First-principles data

At the PBEsol level, ordered Hf₀.₅Ti₀.₅O₂ (P-4m2) (at p = 9 GPa) shows a calculated lowest direct bandgap of 2.479 eV.

At the PBE level, a nanosheet of ordered Sb₂Se₂.₅S₀.₅ shows a calculated lowest direct bandgap of 1.166 eV.

According to RPBE, LiNbO3 (Pna21) (+1.2% biaxial strain in the (001) plane) has a calculated lowest direct bandgap of 3.133 eV. Experimentally, unstrained LiNbO3 (R3c) has a smallest direct gap of 4.3 eV (single crystal, 298 K, direct transition).

According to r2SCAN, HfO₂ (Pca2₁) has a calculated lowest direct bandgap of 5.107 eV. Experimentally, HfO2 (monoclinic, P21/c) has a smallest direct gap of 5.61 eV (powder, 300 K, diffuse reflectance).

According to GW (G₀W₀@PBE), MgPbSSe (R3m) (-2.4% (11-20) biaxial strain) has a calculated lowest direct bandgap of 1.592 eV.

At the PBEsol level, ordered Mg₀.₇₅Cd₀.₁₂₅Zn₀.₁₂₅O (P4/mmm) ([001] axis strained uniaxially by +1%) shows a calculated lowest direct bandgap of 3.156 eV.

According to GW (G₀W₀@PBE), ordered Ga₀.₅Al₀.₅As₀.₂₅P₀.₇₅ (Fmm2) ([010] axis strained uniaxially by -1%) has a calculated lowest direct bandgap of 2.106 eV.

At the PBE+D3(BJ) level, W3MoS8 (P-6m2) (+2.4% biaxial strain in the (0001) plane, other dimensions held) shows a calculated lowest direct bandgap of 1.245 eV. Experiment gives Mo0.25W0.75S2 (alloy, P63/mmc) an optical gap of 1.9 eV (1 layer, reflectance contrast at room temperature).